[EAM (force field)] MoPt3 [I4/mmm]: volume per atom = 15.4 Å³/atom
[DFT (LDA)] Sc3N2 [R-3m]: volume per atom = 13.6 Å³/atom
[DFT-r2SCAN] In2SbGaAlAs5 [Cm], uniaxial strain ∥ [001]: +3%: volume per atom = 27.0 Å³/atom
[DFT-PBEsol] RbPN2 [Fd-3m]: volume per atom = 13.1 Å³/atom
[optPBE-vdW] Ca3Cu2 [P-3m1]: volume per atom = 27.2 Å³/atom
[PET-MAD-S 1.6 (machine-learned potential)] NbRh intermetallic [Cmmm]: volume per atom = 15.8 Å³/atom; vs observed: NbRh (P4/mmm): volume = 15.38 Å³/atom (diffraction)
[PET-OMAD-S (machine-learned potential)] Sn3SeTe2 [P-3m1]: volume per atom = 29.3 Å³/atom
[DFT (LDA)] strontium palladium aluminum germanide Sr3PdAl3Ge2 [P-62m]: volume per atom = 21.7 Å³/atom
[rVV10] Al2AsPSe8 [C2]: volume per atom = 26.9 Å³/atom
[DFT-HSE06] AgCuAl3 intermetallic [I4mm]: volume per atom = 15.5 Å³/atom
[DFT-r2SCAN] η-AuSn4 [Ccce], uniaxial strain ∥ [001]: -0.8%: volume per atom = 25.4 Å³/atom; vs observed: unstrained AuSn4 (Aea2): volume = 24.84 Å³/atom (diffraction)
[r²SCAN+rVV10] ordered SrSe0.5Te0.5 [R3m]: volume per atom = 45.6 Å³/atom
[DFT (LDA)] KScO2 [P4/nmm]: volume per atom = 15.5 Å³/atom
[rVV10] HfZrPtTe5S [Cm]: volume per atom = 29.0 Å³/atom
[r²SCAN+rVV10] SbAsTeSe2 [Cm]: volume per atom = 27.9 Å³/atom
[DFT-PBEsol] BaS2 [Immm], +2.4% biaxial strain in the (010) plane: volume per atom = 30.1 Å³/atom; vs observed: unstrained BaS2 (C2/c): volume = 29.04 Å³/atom (diffraction)
[DFT-r2SCAN] rock-salt MgSe [Fm-3m]: volume per atom = 20.4 Å³/atom
[DFT-HSE06] Ti3Ru3Ir2RhAl3 [Imm2]: volume per atom = 13.7 Å³/atom
[DFT-r2SCAN] Ti2MoSi [Ama2]: volume per atom = 15.0 Å³/atom
[PET-OMat-S (machine-learned potential)] NaCl-type CdSe, biaxial ε_∥ = +2%, (001) plane: volume per atom = 24.4 Å³/atom; vs observed: unstrained CdSe (P63mc): volume = 28.05 Å³/atom (diffraction)
[PET-MAD-S 1.6 (machine-learned potential)] Zr5Cd [P4/mmm]: volume per atom = 22.8 Å³/atom
[r²SCAN+rVV10] Ta2MoRh intermetallic [P4/mmm]: volume per atom = 16.1 Å³/atom
[PET-OMAD-S (machine-learned potential)] cadmium lead sulfide CdPb4S5 [Immm]: volume per atom = 24.5 Å³/atom
[DFT-r2SCAN] calcium aluminum oxide CaAl2O4 [P2_1/m], uniaxial strain ∥ [100]: +1.2%: volume per atom = 10.4 Å³/atom; vs observed: unstrained CaAl2O4 (P21/c): volume = 12.76 Å³/atom (diffraction)